Computed values

Calculations on orthorhombic TaWN2 in Pmm2, #25 (+0.5% equibiaxial strain in (010)) with MACE-MPA-0 (machine-learned potential) yield an average volume per atom of 10.4 Å³/atom.
With SevenNet-0 (machine-learned potential), we obtain for orthorhombic BiAlPAs in Pmm2, #25 an average volume per atom of 27.4 Å³/atom.
Calculations on TaVN2 in P-6m2 (+1.2% biaxial strain in the (10-10) plane) with PET-MAD-S 1.6 (machine-learned potential) yield an average volume per atom of 9.9 Å³/atom.
Calculations on tetragonal Ba2HfZrAs4 in P4mm, #99 with MACE-MPA-0 (machine-learned potential) yield an average volume per atom of 31.4 Å³/atom.
With PBE, we obtain for monoclinic Ga2Al2NAs3 in Cm, #8 an average volume per atom of 20.2 Å³/atom.
With PBE, we obtain for Sc3InN4 in Pmmm an average volume per atom of 11.9 Å³/atom.
Calculations on cubic KCrF3 (under 6 GPa) with PBEsol yield an average volume per atom of 13.1 Å³/atom. When KCrF3 (I4/mcm) at ambient pressure is measured, the volume is 14.69 Å³/atom (diffraction).
Calculations on W (-1% equibiaxial strain in (001)) with spline MEAM (force field) yield an average volume per atom of 16.0 Å³/atom. Experimentally, unstrained W (Im-3m) has a volume of 15.85 Å³/atom (298 K, diffraction).